Computed values

MgCdS2 (R3m), (11-20) surface, 4.1 Å film by HSEsol => calculated minimum direct band gap 3.809 eV
(0001) hcp cesium surface, 17.6 Å film by DFT (PBEsol) => DOS within ~0.2 eV of E_F 1.254 states/eV per atom
beta-gallium(III) selenide (Cc) by HSE06@PBE => calculated band gap 1.95 eV [experiment: band gap 1.98 eV (β, 300 K, indirect, optical absorption)]
O5 Sb1 Ta1 (Pm), Sn_Sb center, 1 in 4 by DFT (PBE) (remark: doubtful) => total spin moment per cell 0.258 Bohr magnetons, maximum site-projected spin moment 0.032 Bohr magnetons
HfTiSi4 (F222) by r2SCAN meta-GGA => V/N 15.0 A^3/atom
Al2 Ga1 P3 (I-4m2) by DFT (PBEsol) => lattice constant a 3.862 Å, lattice constant c 16.37 Å, crystal density 2.946 g/cm3, average nearest-neighbor distance ⟨d_NN⟩ 2.363 Å, average distance d_avg from Ga to the 4 nearest atoms 2.361 Å
Zn6S4SeTe (P3m1), Al substituting for Zn (site 5 of 6), 16.7% Al by HSEsol => calculated energy of the lowest unoccupied state relative to the highest occupied state 0.000 eV
BaSrHf2O6 (Cmmm), neutral O interstitial, 30-atom cell by r²SCAN+D3(BJ)-ATM => total spin moment per cell 2 Bohr magnetons, maximum site-projected spin moment 1.189 Bohr magnetons
Zn3SeTe2 (I-4m2), neutral Te-on-Se antisite, 30-atom cell, from the pure elements by DFT (PBEsol) => formation enthalpy 0.46 eV
(110) zinc-blende gallium bismuthide surface, 11.2 Å film by DFT (PBEsol) (remark: doubtful) => DOS within ~0.2 eV of E_F 0.054 states/eV per atom
AlNi (P4/mmm) by MACE-MPA-0 (machine-learned potential) => V/N 12.0 A^3/atom [experiment: AlNi (Pm-3m): volume 11.96 Å³/atom (diffraction)]
Mn1 Os1 Ti2 (Fm-3m), Zn_Mn center, 1 in 8 by DFT (PBE) => lattice constant a 6.105 Å, average distance from the dopant site to its 8 nearest neighbors 2.698 Å, ΔV_atom/V_atom 0.576 %
barium aluminum tantalate (Fm-3m) by MACE-MPA-0 (machine-learned potential) => E_form -3.14 eV per atom
Cs2Pb2IBr5 (I4/mmm) by PBE+D3(BJ) => calculated band gap 1.55 eV
(0001) D019 Ti3Sn surface (P63/mmc), 4.7 Å film by DFT (PBEsol) => E_surf 1.69 J/m2
As1 H1 Mg2 (P4/mmm), neutral H_i center, 32-atom cell by DFT (PBEsol) (remark: doubtful) => DOS within ~0.4 eV of E_F 0.131 states/eV per atom